## monoclinic BaTi3O6 in No. 12
r²SCAN+rVV10 results
density: 4.37 g/cm³
cohesive energy: 6.69 eV/atom

## tetragonal TcSb2 in No. 140
r2SCAN results
net moment: 0.00 μB/atom

## Dy2AuAl6Si4 in R-3m
r2SCAN results
remark: 4f moments left out
net moment: 0.00 μB/atom

## LiHfON in Pmmn
HSE06 results
net moment: 0.00 μB/atom

## hexagonal SrZnOSe in No. 186, wavelength: 1064
crystal optics for second-harmonic generation (r²SCAN's bands, shifted to HSE06's gap) results
walk-off of the best phase-matched direction at 1064 nm: 7.0 degrees
birefringence at 1064 nm: 0.223
shortest phase-matched harmonic: 401 nm

## cubic Ba2TiSnO6 in No. 225
r2SCAN results
energy of formation: -2.94 eV/atom

## tetragonal SrTl2Pb in No. 123
r2SCAN results
net moment: 0.00 μB/atom

## monoclinic AgAlP2S6 in No. 5
rev-vdW-DF2 results
net moment: 0.00 μB/atom

## rhombohedral Ba4BN3H2 in No. 166
HSE06 results
energy of formation: -0.75 eV/atom

## hexagonal TiO in No. 189
r²SCAN+rVV10 results
density: 5.21 g/cm³
energy above competing phases: -81 meV/atom
cohesive energy: 6.75 eV/atom
states at Fermi level: 0.09 per eV per atom
expt.: TiO (phase not stated): density 4.888 g/cm³ (298 K), cohesive energy 1238.8 kJ/mol (atomisation enthalpy at 298 K)

## orthorhombic IrPdB in No. 43
r2SCAN results
share of sunlight that a flat surface absorbs: 42 %
plasmonic quality −ε1/ε2 at 633 nm: 0.03
reflectance at 633 nm: 52 %
transmittance of daylight through a film 10 nm thick: 26 %

## cubic SrAcTl2 in No. 225
r2SCAN results
net moment: 0.00 μB/atom

## rhombohedral KYS2 in No. 166
r2SCAN results
volume: 25.9 Å³/atom
expt.: volume 25.54 Å³/atom (293 K, diffraction)

## orthorhombic LiGaS2 in No. 33
r2SCAN results
energy of formation: -1.19 eV/atom

## orthorhombic Ca5MgTi6O18 in No. 26
r2SCAN results
energy of formation: -3.39 eV/atom

## trigonal RbNaBe2P2 in No. 164
r2SCAN results
density: 2.65 g/cm³
energy above competing phases: 46 meV/atom
cohesive energy: 3.24 eV/atom

## orthorhombic K2AgAs in No. 63
DD-r²SCANH with spin-orbit coupling results
excess of the least direct gap over the band gap by DD-r2SCANH: 0.14 eV

## monoclinic K5ThP3 in No. 12
r²SCAN+rVV10 results
density: 2.75 g/cm³
energy above competing phases: 33 meV/atom
cohesive energy: 3.06 eV/atom

## tetragonal Li2MgCdSb2 in No. 122
rev-vdW-DF2 results
volume: 24.6 Å³/atom

## rhombohedral Rb4Pt2In in No. 166
r²SCAN+rVV10 results
density: 5.07 g/cm³
energy above competing phases: 204 meV/atom
cohesive energy: 2.62 eV/atom
states at Fermi level: 0.54 per eV per atom

## BaNdO(BO3) in Pmc21
r2SCAN results
volume: 15.3 Å³/atom

## cubic Zr4BN3 in No. 221
r2SCAN results
resistivity at 300 K of a square wire 8 nm wide in r2SCAN: 35.5 μΩ cm

## tetragonal BaMgTe2 in No. 140
r²SCAN+rVV10 results
net moment: 0.00 μB/atom

## Cu4Mg3Ta2O10 in C2/m
r2SCAN results
density: 6.01 g/cm³
energy above competing phases: 61 meV/atom
cohesive energy: 5.63 eV/atom

## ThAu2P2 in I41/amd
r2SCAN results
net moment: 0.00 μB/atom

## rhombohedral AgSbP2Se6 in No. 146
r²SCAN+rVV10 results
net moment: 0.00 μB/atom

## orthorhombic Hg2GeTe3 in No. 36
vdW-DF-cx results
energy of formation: -0.02 eV/atom

## Na3(SH)(SeH)2 in Cm
r²SCAN+rVV10 results
energy of formation: -0.74 eV/atom

## monoclinic Sr2HfSnO6 in No. 11
r2SCAN results
electronic permittivity by r2SCAN: 3.97

## tetragonal ThCdAsN in No. 129
DD-RSH-CAM with spin-orbit coupling results
theoretical excess of the least direct gap over the band gap by DD-RSH-CAM: 0.00 eV

## tetragonal RbCrF3 perovskite
r²SCAN+rVV10 results
density-of-states mass of the electrons: 6.94 mₑ
electron mass in the lightest direction: 1.20 mₑ
electron mass in the heaviest direction: 9.08 mₑ
electrons' distance to the next band at their edge: 0.44 eV
density-of-states mass of the holes: 13.13 mₑ
hole mass in the lightest direction: 3.04 mₑ

## rhombohedral Rb4BeP2 in No. 166
r²SCAN+rVV10, quasi-harmonic to first order results
mean linear thermal expansion at 300 K by r2SCAN: 24.2 10⁻⁶/K
mean Grüneisen parameter at 300 K by r2SCAN: 1.18